Simulation summary

Within G0W0 from r²SCAN, α-TeO2 (P41212) (start: r²SCAN) is found to have a minimum over k of E_c(k) − E_v(k) in r2SCAN-based G0W0 of 4.66 eV and a minimum direct gap minus fundamental gap from G0W0 on top of r2SCAN of 0.07 eV. Measurements on TeO2 (P41212) find a smallest direct gap of 3.79 eV (alpha-TeO2 (paratellurite), powder, diffuse reflectance spectroscopy).
Rb2LiAlF6 (Fm-3m) (start: r²SCAN) was studied in G0W0 from r²SCAN, where its minimum over k of E_c(k) − E_v(k) in r2SCAN-based G0W0 equals 12.60 eV and its minimum direct gap minus fundamental gap from G0W0 on top of r2SCAN equals 0.00 eV.
schiavinatoite (NbBO4) was studied in G0W0 from r²SCAN, where its minimum over k of E_c(k) − E_v(k) in r2SCAN-based G0W0 equals 4.35 eV and its minimum direct gap minus fundamental gap from G0W0 on top of r2SCAN equals 0.00 eV.
HgZn2Cl6 (C2/m) (start: r²SCAN) was studied in G0W0 from r²SCAN, where its minimum over k of E_c(k) − E_v(k) in r2SCAN-based G0W0 equals 5.31 eV and its minimum direct gap minus fundamental gap from G0W0 on top of r2SCAN equals 0.14 eV.
alpha-tin monosulfide (Pnma) was studied in G0W0 from r²SCAN, where its minimum over k of E_c(k) − E_v(k) in r2SCAN-based G0W0 equals 1.88 eV and its minimum direct gap minus fundamental gap from G0W0 on top of r2SCAN equals 0.30 eV. In the lab, SnS (Pnma) shows a smallest direct gap of 1.3 eV (orthorhombic).
AgSrO2 (C2/m) was studied in G0W0 from r²SCAN, where its minimum over k of E_c(k) − E_v(k) in r2SCAN-based G0W0 equals 1.82 eV and its minimum direct gap minus fundamental gap from G0W0 on top of r2SCAN equals 0.16 eV.
Within G0W0 from r²SCAN, MgGe(BO3)2 (P-31c) (start: r²SCAN) is found to have a minimum over k of E_c(k) − E_v(k) in r2SCAN-based G0W0 of 7.16 eV and a minimum direct gap minus fundamental gap from G0W0 on top of r2SCAN of 0.00 eV.
Within G0W0 from r²SCAN, MgIn2SiP4 (Pmn21) (start: r²SCAN) is found to have a minimum over k of E_c(k) − E_v(k) in r2SCAN-based G0W0 of 2.59 eV and a minimum direct gap minus fundamental gap from G0W0 on top of r2SCAN of 0.00 eV.
Within G0W0 from r²SCAN, Cd2AuScTe4 (R-3m) (start: r²SCAN) is found to have a minimum over k of E_c(k) − E_v(k) in r2SCAN-based G0W0 of 2.19 eV and a minimum direct gap minus fundamental gap from G0W0 on top of r2SCAN of 0.14 eV.
Within G0W0 from r²SCAN, lithium metatitanate (Li2TiO3) (Imm2) is found to have a minimum over k of E_c(k) − E_v(k) in r2SCAN-based G0W0 of 4.93 eV and a minimum direct gap minus fundamental gap from G0W0 on top of r2SCAN of 0.13 eV.
La2SeS2 (Pnma) (start: r²SCAN) was studied in G0W0 from r²SCAN, where its minimum over k of E_c(k) − E_v(k) in r2SCAN-based G0W0 equals 1.71 eV.
Within G0W0 from r²SCAN, zinc-blende ZnS (F-43m) (start: r²SCAN) is found to have a minimum over k of E_c(k) − E_v(k) in r2SCAN-based G0W0 of 3.75 eV and a minimum direct gap minus fundamental gap from G0W0 on top of r2SCAN of 0.00 eV. Experimentally, it has a band gap of 3.54 eV (β, 300 K).
Na3LuSb2 (I-42d) (start: r²SCAN) was studied in G0W0 from r²SCAN, where its minimum over k of E_c(k) − E_v(k) in r2SCAN-based G0W0 equals 2.67 eV and its minimum direct gap minus fundamental gap from G0W0 on top of r2SCAN equals 0.31 eV.
Li8Tc6O25 (P1) was studied in G0W0 from r²SCAN, where its minimum over k of E_c(k) − E_v(k) in r2SCAN-based G0W0 equals 3.95 eV and its minimum direct gap minus fundamental gap from G0W0 on top of r2SCAN equals 0.00 eV.
Within G0W0 from r²SCAN, As2S3 (R3c) (start: r²SCAN) is found to have a minimum over k of E_c(k) − E_v(k) in r2SCAN-based G0W0 of 2.73 eV and a minimum direct gap minus fundamental gap from G0W0 on top of r2SCAN of 0.11 eV. As measured, As2S3 (phase not stated) has a smallest direct gap of 2.9 eV (single crystal, optical absorption and reflectivity).
Ba3OsON4 (I4/mcm) (start: r²SCAN) was studied in G0W0 from r²SCAN, where its minimum over k of E_c(k) − E_v(k) in r2SCAN-based G0W0 equals 2.61 eV and its minimum direct gap minus fundamental gap from G0W0 on top of r2SCAN equals 0.01 eV.
Within G0W0 from r²SCAN, Rb2Ni3S4 (Fmmm) is found to have a minimum over k of E_c(k) − E_v(k) in r2SCAN-based G0W0 of 1.79 eV and a minimum direct gap minus fundamental gap from G0W0 on top of r2SCAN of 0.14 eV.
LiSiBO4 (I-4) (start: r²SCAN) was studied in G0W0 from r²SCAN, where its minimum over k of E_c(k) − E_v(k) in r2SCAN-based G0W0 equals 10.91 eV and its minimum direct gap minus fundamental gap from G0W0 on top of r2SCAN equals 0.57 eV.
Within G0W0 from r²SCAN, KAg2TaS4 (Ama2) (start: r²SCAN) is found to have a minimum over k of E_c(k) − E_v(k) in r2SCAN-based G0W0 of 3.47 eV and a minimum direct gap minus fundamental gap from G0W0 on top of r2SCAN of 0.10 eV.
Ca2MgWO6 (R3) (start: r²SCAN) was studied in G0W0 from r²SCAN, where its minimum over k of E_c(k) − E_v(k) in r2SCAN-based G0W0 equals 5.46 eV and its minimum direct gap minus fundamental gap from G0W0 on top of r2SCAN equals 0.00 eV.
Within G0W0 from r²SCAN, rubidium hexafluorophosphate (RbPF6) (R-3) (start: r²SCAN) is found to have a minimum over k of E_c(k) − E_v(k) in r2SCAN-based G0W0 of 13.41 eV and a minimum direct gap minus fundamental gap from G0W0 on top of r2SCAN of 0.00 eV.
strontium lithium hydride (LiSrH3) (P-3m1) was studied in G0W0 from r²SCAN, where its minimum over k of E_c(k) − E_v(k) in r2SCAN-based G0W0 equals 4.19 eV and its minimum direct gap minus fundamental gap from G0W0 on top of r2SCAN equals 0.01 eV.
Within G0W0 from r²SCAN, Hf2GeO6 (C2/c) (start: r²SCAN) is found to have a minimum over k of E_c(k) − E_v(k) in r2SCAN-based G0W0 of 6.84 eV and a minimum direct gap minus fundamental gap from G0W0 on top of r2SCAN of 0.09 eV.
Be4OF6 (P63mc) (start: r²SCAN) was studied in G0W0 from r²SCAN, where its minimum over k of E_c(k) − E_v(k) in r2SCAN-based G0W0 equals 13.49 eV and its minimum direct gap minus fundamental gap from G0W0 on top of r2SCAN equals 0.02 eV.